[DFT-LDA] AlB3N4 (Pmm2), at 3 GPa: cell volume per atom = 9.3 Å^3/atom
[DFT (PBEsol)] Li8SnO6 (R-3), -2% biaxial strain in the (10-10) plane: cell volume per atom = 8.5 Å^3/atom [measured: unstrained Li8SnO6 (R-3): volume = 8.77 Å³/atom (diffraction)]
[revPBE] 6H-silicon carbide (P63mc), started as P63mc: cell volume per atom = 10.7 Å^3/atom [measured: volume = 10.36 Å³/atom (6-layer polytype, diffraction)]
[DFT (PBEsol)] ZrRuN2 (R-3m): cell volume per atom = 10.4 Å^3/atom